First-principles data

With HSE03, we obtain for LaPbAlZrO₆ (space group F-43m) (in the unit cell of LaPbAlTiO₆) a theoretical direct gap E_g,dir of 4.463 eV.

With WC, we obtain for ordered Hf₀.₅Zr₀.₅O₂ (space group P-4m2) (+1.5% (100) biaxial strain) a theoretical direct gap E_g,dir of 4.188 eV.

Calculations on PbMg2SSe2 (space group P-3m1) (on the lattice of PbCd2SSe2) with DFT-r2SCAN yield a theoretical direct gap E_g,dir of 1.911 eV.

With HSE06@PBE, we obtain for Li2SrTa2O7 (space group I4/mmm) a theoretical direct gap E_g,dir of 4.459 eV. In the lab, Li2SrTa2O7 (Cmcm) shows an optical gap of 3.9 eV (roughly, at an unstated temperature, by diffuse reflectance, on a powder).

With PBE0@PBE, we obtain for SrZrO3 (space group P4/mbm) a theoretical direct gap E_g,dir of 6.078 eV.

With MS2, we obtain for a sheet of SnSSe a theoretical direct gap E_g,dir of 1.795 eV.

With HSE06@PBE, we obtain for Mg₃Zn₂CdS₃Se₃ (space group P31m) (uniaxial strain ε = +2.4% along [0001]) a theoretical direct gap E_g,dir of 2.707 eV.

Calculations on MgGeN2 (space group R3m) with DFT-r2SCAN yield a theoretical direct gap E_g,dir of 0.615 eV. Experimentally, MgGeN2 (Pna21) has a band gap of 4.28 eV (film, optical transmittance).

With DFT-PBEsol, we obtain for Ta2O5 (space group Pmmn) (+0.5% biaxial strain in the (100) plane) a theoretical direct gap E_g,dir of 2.817 eV. When unstrained Ta2O5 (Amm2) is measured, the band gap is 4.0 eV (powder, diffuse reflectance).

With DFT-HSE06, we obtain for a 2D sheet of zirconium disulfide (ZrS₂) (uniaxial Δa/a_0 = +1.5% at fixed transverse dimensions, with a the shortest lattice vector) a theoretical direct gap E_g,dir of 2.446 eV.

Calculations on Ba2OTe (space group R-3m) with DFT-PBE yield a theoretical direct gap E_g,dir of 1.572 eV. Experiment gives Ba2OTe (P4/nmm) an optical gap of 2.93 eV (for light polarised perpendicular to c, at an unstated temperature, by optical absorption, on a thin flake of a single crystal).

Calculations on LuAgZnP₂ (space group P3m1) (uniaxial strain ε = +2% along [0001]) with AM05 yield a theoretical direct gap E_g,dir of 0.660 eV.

With HSE06@PBE, we obtain for germanium dioxide (GeO₂) (space group Cc) (+0.75% (001) biaxial strain) a theoretical direct gap E_g,dir of 5.172 eV. Experimentally, unstrained GeO2 (rutile, P42/mnm) has a band gap of 4.68 eV.

Calculations on ordered Sr₀.₅Ca₀.₅F₂ (space group R-3m) (+1.5% (0001) biaxial strain) with B3LYP yield a theoretical direct gap E_g,dir of 9.478 eV.

Calculations on aluminum antimonide (AlSb) (space group F-43m) (+1.5% (001) biaxial strain) with PBE+D3 yield a theoretical direct gap E_g,dir of 1.228 eV. Experiment gives unstrained AlSb (F-43m) a smallest direct gap of 2.27 eV (300 K).

Calculations on ordered Mg₀.₅Zn₀.₅O (space group P-6m2) (+1.6% [0001] uniaxial strain, lateral dimensions fixed) with HSE06@PBE yield a theoretical direct gap E_g,dir of 3.764 eV. As measured, Mg0.5Zn0.5O (alloy, P63mc) has a band gap of 4.5 eV (film).

Calculations on stannite Cu₂CdSiTe₄ (under an applied pressure of 2 GPa) with DFT (LDA) yield a theoretical direct gap E_g,dir of 0.404 eV.

With HSE06@PBE, we obtain for Ba₃HfSn₂O₉ (space group P4/mmm) (-2% (001) biaxial strain) a theoretical direct gap E_g,dir of 3.679 eV.

With GW (G₀W₀@PBE), we obtain for Sn₂PtS₄Se₂ (space group P-3m1) a theoretical direct gap E_g,dir of 1.711 eV.

Calculations on hexagonal lithium phosphide (space group P6₃/mmc) (+2% (0001) biaxial strain) with GW (G₀W₀@PBEsol) yield a theoretical direct gap E_g,dir of 2.959 eV.

Calculations on cubic cadmium selenide (space group F-43m) with DFT-PBE yield a theoretical direct gap E_g,dir of 0.617 eV. Experimentally, it has a band gap of 1.7 eV (sphalerite, 300 K, direct).

With HSE06@PBE, we obtain for KYS2 (space group R-3m) a theoretical direct gap E_g,dir of 4.197 eV.

With DFT-PBEsol, we obtain for ordered Sn₀.₅Ge₀.₅O₂ (space group I4₁md) (+1.5% (001) biaxial strain) a theoretical direct gap E_g,dir of 0.948 eV.

With DFT-r2SCAN, we obtain for lanthanum yttrium oxide (LaYO₃) (space group P3m1) (-3.6% (0001) biaxial strain) a theoretical direct gap E_g,dir of 4.874 eV.